First-principles data

Compound	Space group	System	Functional	Calculated bandgap [eV]	experiment
cubic Ni₂Zr	Fd-3m	-	PW91	0.00	-
C11b Si₂W	-	-1.5% (001) biaxial strain, out-of-plane dimension fixed	DFT-PBEsol	0.00	Si2W (hexagonal, P6222): band gap = 0.4 eV (film, thermal gap from intrinsic region above 800 K, metastable phase, sheet resistivity vs temperature)
rhombohedral Ag₃BrS	R3	lattice parameters set to Ag₃SI values	HSE06@PBE	1.40	Ag3BrS (cubic anti-perovskite, Pm-3m): band gap = 0.97 eV (film, photothermal deflection spectroscopy)
orthorhombic ordered Na₂MgSe₀.₅S₁.₅	Fmm2	-	HSE06@PBE	3.60	-
trigonal ordered Cd₀.₅Zn₀.₅S	P3m1	uniaxially strained by -1% along [0001]	PBE+SOC	1.46	-
rhombohedral C₂MoZr	R-3m	under an applied pressure of 9 GPa	MS2	0.00	-
Sc3GaO6	R3	-	DFT (LDA)	4.22	-
rhombohedral CuNi	R-3m	-	DFT-PBE	0.00	-
SrRu2PbO6	P4/mmm	at 2 GPa	DFT-HSE06	0.00	-
CuAu-ordered Ga₀.₅Al₀.₅As	-	-	PBE0	2.42	-
cubic AlSb	F-43m	-	B3PW91	2.22	band gap = 1.6 eV (300 K)
cubic Ca₆O₈Sn	Fm-3m	-	HSE06@PBE	4.96	-
trigonal CO₄Si	P321	-	PBE0	8.63	-
monoclinic Cd₅S₅SeZn	P2	uniaxially strained by -1.5% along [001]	HSE06@PBE	1.97	-
monoclinic ordered Sc₀.₈Al₀.₂N	C2/m	-	r2SCAN+rVV10	0.58	-
monoclinic GeS₆SiSn	Cc	-	HSE06@PBE	2.79	-